DFT results

| Crystal | Symmetry | Case | Theory | Remark | Theoretical electronic band gap [eV] | measured |
|---|---|---|---|---|---|---|
| MgZn3O4 | Pm | - | mBJ | - | 3.11 | Mg0.25Zn0.75O (alloy, wurtzite, P63mc): band gap = 3.8 eV (film, 300 K, optical absorption) |
| CsICl2 | R-3m | (10-10) surface, 7.2 Å film | HSE06@PBE | - | 3.33 | - |
| NiAs-type CrTe | P63/mmc | - | WC | - | 0.00 | band gap = 0 eV (B8_1 (NiAs type), metallic, no gap) |
| GaAlPSb | R3m | - | DFT (PBE) | - | 0.42 | - |
| C40 NbSi2 | P6422 | (0001) surface, 8.8 Å film | revPBE | - | 0.00 | bulk NbSi2 (P6222): band gap = 0 eV (a metal, no gap) |
| SnGe2SiO8 | P-1 | - | DFT (PBEsol) | - | 1.80 | - |
| 1T-tin diselenide | P-3m1 | two-dimensional (2D) nanosheet, 5-layer | HSE06@PBE | - | 1.08 | bulk SnSe2 (P-3m1): band gap = 1.02 eV |
| GaAl2As2Sb | P3m1 | - | hybrid DFT (HSE06) | - | 0.69 | - |
| ScGaInAlO6 | Cm | - | WC | - | 2.91 | - |
| NaLiAg8Cl10 | P-1 | - | SCAN | - | 1.82 | - |
| zirconium molybdate | P-3m1 | - | SCAN | - | 3.50 | - |
| Ga2AlP3 (gallium aluminum phosphide) | P3m1 | (11-20) slab, slab thickness = 3.8 Å | HSE06@PBE | - | 2.72 | - |
| indium monotelluride(010) | C2/m | slab thickness = 6.7 Å | HSEsol | doubtful: the step to a band edge, which was taken from another method's bands, may not hold here | 0.63 | bulk InTe (tetragonal TlSe-type, I4/mcm): band gap = 0.4 eV (77 K, scanning tunnelling spectroscopy) |
| wurtzite aluminum antimonide | P63mc | - | HSE06@PBE | - | 1.51 | AlSb (zincblende, F-43m): band gap = 1.6 eV (0 K) |
| tetragonal WSi2 | I4/mmm | (110) surface, 6.9 Å film | DFT (PBEsol) | - | 0.00 | WSi2 (hexagonal, P6222): band gap = 0.4 eV (film, from temperature dependence of resistivity, resistivity versus temperature) |
| Sn3SSe2(10-10) | P-3m1 | slab thickness = 3.6 Å | LAK | - | 0.24 | - |
| hexagonal sodium bismuthide(0001) | P63/mmc | slab thickness = 14.4 Å | DFT (LDA) | doubtful: the gap is so narrow that the bands may be crossed or inverted | 0.10 | Na3Bi (6-layer polytype, P63/mmc): band gap = 0.07 eV (film, 3 layers, 4.5 K, scanning tunnelling spectroscopy) |
| wurtzite indium nitride(10-10) | - | slab thickness = 9.2 Å | vdW-DF-C09 | - | 0.42 | bulk InN (P63mc): band gap = 0.7 eV (photoluminescence) |
| Tl2Ga2SeTeS2 | Pma2 | - | DFT (PBEsol) | - | 0.22 | - |
| cesium selenide | Pnma | - | HSE06@PBE | - | 2.76 | - |
| Sn2S3Se | Pmc21 | - | optB88-vdW | - | 0.66 | - |
| scandium monosulfide | - | (110)-oriented film, thickness: approx. 11 Å | DFT (PBE) | - | 0.00 | - |
| intermetallic WPt(110) | P4/mmm | slab thickness = 11.6 Å | DFT (PBE) | - | 0.00 | - |
| Sn3GeSe8 | P2/m | two-dimensional (2D) nanosheet, 1L nanosheet | PBE+D3(BJ) | - | 0.42 | - |
| intermetallic AuInSn2(110) | P4/mmm | slab thickness = 9.7 Å | DFT (r2SCAN) | - | 0.00 | - |
| Fe2P-type Pt2Ge | - | - | DFT (r2SCAN) | - | 0.00 | - |
| CuPt-ordered InAlP2 | R3m | - | PBE0@PBE | - | 2.70 | Al0.5In0.5P (alloy, F-43m): smallest direct gap = 2.69 eV (film, 5 K) |
| tetragonal SiS2 | I-42d | - | hybrid DFT (HSE06) | - | 4.37 | - |
| 2H-silicon carbide | P63mc | - | HSEsol | - | 3.09 | band gap = 3.3 eV (2H) |
| rock-salt PbSe | Fm-3m | - | revPBE | - | 0.35 | band gap = 0.27 eV (halite) |
| Ga3As2Sb | Imm2 | - | HSE06@PBE | - | 0.79 | - |
| Sc2InN3 (scandium indium nitride) | I4/mmm | - | B3LYP | - | 2.06 | - |